| crystal | space group | system | theory | result | measured |
|---|---|---|---|---|---|
| delafossite CuGaO2 | R-3m, #166 | - | HSE06 | calculated band gap 2.50 eV | band gap = 2.55 eV (powder, optical absorption) |
| Zn2SiTe4 | I-42m, #121 | - | G0W0 with spin-orbit coupling | calculated band gap 2.07 eV | - |
| ordered CaHg0.5Cd0.5S2 | I-42m, #121 | (101) surface plane | r2SCAN+rVV10 | surface formation energy 0.49 J/m² | - |
| Sc2AgSi2 | P4/mbm, #127 | - | anisotropic Eliashberg theory in r2SCAN | anisotropic Eliashberg Tc (r2SCAN, with any spin-orbit correction) 0.5 K | - |
| FeZn7 | Fm-3m, #225 | (110) surface plane | r2SCAN | surface formation energy 1.04 J/m² | - |
| YCd4 | Imma, #74 | - | r2SCAN+rVV10 | mass density 7.87 g/cc; formation energy with respect to competing phases 24 meV atom⁻¹; cohesive energy per atom 2.18 eV per atom; electronic DOS g(EF) 0.56 per eV per atom | - |
| ordered Hg0.2Cd0.8Te | R3m, #160 | - | AMSET without the carriers' screening of phonons (r2SCAN's bands fitted to HSE06's, with spin-orbit coupling) | μn at 300 K from AMSET 833 cm²/Vs; maximum n-type power factor at 300 K (AMSET) 3.2 μW/(cm K²); S (AMSET, ne = 10¹⁹ cm⁻³, T = 300 K) -61 μV/K; maximum n-type thermoelectric figure of merit at 300 K for an assumed κL 0.09; μe (AMSET, 300 K, second-best axis) 933 cm²/Vs; inverse electron lifetime due to polar phonons in the impurity-free crystal at 300 K 23.8 per ps | Hg0.2Cd0.8Te (alloy, F-43m): electron mobility = 1260 cm²/(V s) (298 K) |
| Yb2FeS4 | Fd-3m | - | r2SCAN | TDDFT absorption depth at 30.4 nm 24.2 nm; TDDFT absorption depth at 58.4 nm 19.0 nm; TDDFT reflectance at 30.4 nm 0.57 %; TDDFT reflectance at 58.4 nm 7 % | - |
| Ruddlesden–Popper LiLaTiO4 | - | - | HSE06 | mass density 5.02 g/cc | - |
| β-NaFeO2-type MgSnN2 | - | - | r2SCAN+rVV10 | magnetic moment 0.00 Bohr magnetons per atom | - |
| Ca2NdTaO6 | P2_1, #4 | (11-3) surface plane | r2SCAN | surface formation energy 1.31 J/m² | - |
| LiV2O5 | Pmn2_1, #31 | - | HSE06, on the structure from r2SCAN+U, of the electrons alone, at long wavelengths | birefringence δ 0.356; refractive index 2.027 | - |
| omega-Hf | - | - | r2SCAN | magnetic moment 0.00 Bohr magnetons per atom | - |
| perovskite YCrO3 | - | - | r2SCAN+U | largest site-resolved magnetic moment 2.38 μB; magnetization 0.00 T; energy gain of the FM state over the most stable alternative spin configuration -25 meV per magnetic atom | ordered moment = 2.96 μB (for Cr, 4.2 K) |
| paraelectric BaAl2O4 | - | - | r2SCAN | magnetic moment 0.00 Bohr magnetons per atom | - |
| BaAu2GeSe4 | I222 | - | r2SCAN, of the electrons alone, at long wavelengths | birefringence δ 0.357; refractive index 2.718 | - |
| InAsSe | Pnma, #62 | - | r2SCAN | calculated Kane energy parameter of the lowest vertical band-to-band transition 1.55 eV | - |
| Rb2PaF7 | C2/c, #15 | (11-2) surface plane | r2SCAN | surface formation energy 0.23 J/m² | - |
| Ba4O3 | Pm-3m, #221 | (100) surface plane | r2SCAN+rVV10 | surface formation energy 0.41 J/m² | - |
| CdSnP2 chalcopyrite | - | temperature: 300, grain: 1 | r2SCAN+rVV10 | c-axis κ_lat at 300 K from first-principles Boltzmann transport (r²SCAN) 16.98 W/(m K) | thermal conductivity = 14 W/(m K) (chalcopyrite, 300 K) |
| CoNiSi4 | P4/mmm, #123 | (100) surface plane, spin-unpolarized | r2SCAN | surface formation energy 1.75 J/m² | - |
| Ba2CaC6O6N6 | R-3 | - | r2SCAN with the gap of HSE06, with independent particles | extinction coefficient κ of the film at a wavelength of 193 nm 0.91; thin-film refractive index (n) at λ = 193 nm 2.74 | - |
| Sc3Hf2N4 | P-3m1 | - | r2SCAN | bandwidth of hyperbolic dispersion 0.00 eV; CIELAB chroma C*ab 26; L* 80; CIE a* 1; b* color value (+ yellow, − blue) 26; minimum plasma frequency over polarization directions 2.28 eV | - |
| Pr3Sb2Te | Immm, #71 | - | r2SCAN+rVV10, with independent particles | extinction coefficient κ of the film at a wavelength of 248 nm 2.14; thin-film refractive index (n) at λ = 248 nm 2.33 | - |
| ordered Mg0.4Cd0.6Se | Cmc2_1, #36 | - | r2SCAN | electronic dielectric constant 5.32; min ω_opt(Γ) 39 cm^-1; ω_max(Γ) with LO–TO splitting 308 cm^-1 | - |
| orthorhombic Ru2Si3 | - | temperature: 300 | PBEsol | κL in the highest-conductivity direction (BTE, PBEsol, 300 K) 4.22 W/(m K); average κL at 300 K without isotope scattering (PBEsol, phonon BTE) 3.45 W/(m K); proportion of heat-carrying phonon scattering caused by 4-phonon interactions at 300 K (Peierls-Boltzmann equation, DFT-PBEsol) 20.4 %; Λ50 (PBEsol phonon BTE, 300 K) 31.2 nm; a-axis lattice thermal conductivity at 300 K (BTE, PBEsol) 2.80 W/(m K); κph,b (300 K, PBEsol BTE) 3.11 W/(m K) | thermal conductivity = 4 W/(m K) (300 K, lattice part, n-type) |
| MnCr2O4 | Fd-3m, #227 | - | r2SCAN | compression modulus 189 GPa | bulk modulus = 199.2 GPa (powder, synchrotron XRD in diamond-anvil cell to 9 GPa) |
| NaZn2Al4 | Cmmm, #65 | - | r2SCAN | a* − b* 2.6 | - |
| Hf2Ti3C4 | C2/m | - | r2SCAN | compression modulus 202 GPa | - |
| Er3GaS6 | Cmc2_1, #36 | - | r2SCAN | atomic volume 22.2 A^3/atom | volume = 21.75 Å³/atom (diffraction) |
| RbY(SeO4)2 | P-3m1 | - | HSE06 | calculated min. direct gap 6.17 eV; calculated Eg (with SOC) 6.10 eV | - |
| K2Ce2S5 | Cmce | - | r2SCAN+rVV10 | magnetic moment 0.00 Bohr magnetons per atom | - |